Simulation summary

Compound & Symmetry & Case & expt. & Method & Remark & Maximum zone-center phonon frequency (no LO-TO splitting) [cm⁻¹] \\
\hline
CaSnO$_{3}$ & Pm$\bar{3}$m, cubic & in the unit cell of CaTiO$_{3}$ & - & r2SCAN & without LO-TO splitting & 961 \\
ScSnInC$_{2}$ & P$\bar{4}$m2, tetragonal & - & - & PET-OMAD-S (machine-learned potential) & without LO-TO splitting & 463 \\
Mn$_{2}$FePtZn$_{4}$ & Pmmm, orthorhombic & - & - & PET-OMat-S (machine-learned potential) & without LO-TO splitting & 241 \\
wurtzite AlN & P63mc & -2.4% biaxial strain in the (10-10) plane & AlN (F-43m): highest zone-centre phonon = 646 cm⁻¹ (film, infrared spectroscopic ellipsometry) & r2SCAN+D3(BJ) & without LO-TO splitting & 776 \\
ScInO$_{3}$ & R32, rhombohedral & - & - & SevenNet-l3i5 (machine-learned potential) & without LO-TO splitting & 588 \\
AlB2-type VB$_{2}$ & - & -2% biaxial strain parallel to (0001) & - & r2SCAN & without LO-TO splitting & 1012 \\
Ca$_{3}$Ag$_{2}$ & P4/mbm, tetragonal & - & - & SevenNet-l3i5 (machine-learned potential) & without LO-TO splitting & 172 \\
NbMo$_{3}$O$_{8}$ & C222, orthorhombic & - & - & SevenNet-l3i5 (machine-learned potential) & without LO-TO splitting & 670 \\